[BEEF-vdW] tetragonal PtAu4(1 0 1) surface (I4/m, no. 87), 10.3 Å thick film (remark: doubtful: it includes the strain energy of another functional's geometry): specific surface energy = 1.02 J/m²
[HSE06+D3(BJ)] orthorhombic LuSBr (Pmmn, no. 59), neutral H interstitial defect, 24-atom supercell: calculated largest spacing between adjacent energy levels near the Fermi level = 1.473 eV, calculated energy gap between occupied and unoccupied states = 1.439 eV, total spin moment m_s of the cell = 1 μB, maximum site-projected spin moment = 0.416 μB
[r2SCAN+SOC] hexagonal Hf4ZnAlN2(11-20) surface (P-6m2, no. 187), 8.0 Å thick film: density of states N(E) averaged over approximately E_F ± 0.2 eV = 0.534 states/eV per atom
[BLYP] RuIr2Co (I-4m2), Ag substituting for Ir (site 1 of 2), 1 in 16 (remark: doubtful): maximum site-projected spin moment = 0.069 μB
[sX-LDA] hexagonal SrTe (strontium telluride) (P63/mmc, no. 194): calculated minimum direct band gap = 2.456 eV [measured: SrTe (Fm-3m): smallest direct gap 3.6 eV (optical spectroscopy)]
[HSE06] monoclinic AuCu7Sn8 (P2/m, no. 10), As replacing Sn (site 3 of 3), 1 of 16 replaced: density of states N(E) averaged over approximately E_F ± 0.4 eV = 0.290 states/eV per atom
[PET-OMat-S (machine-learned potential)] tetragonal NbAu4(1 0 0) surface (I4/m, no. 87), 9.6 Å thick film: specific surface energy = 1.48 J/m²
[vdW-DF-cx] trigonal GeSiC (P-3m1, no. 164), neutral C vacancy, 24-atom supercell: density of states N(E) averaged over approximately E_F ± 0.4 eV = 0.167 states/eV per atom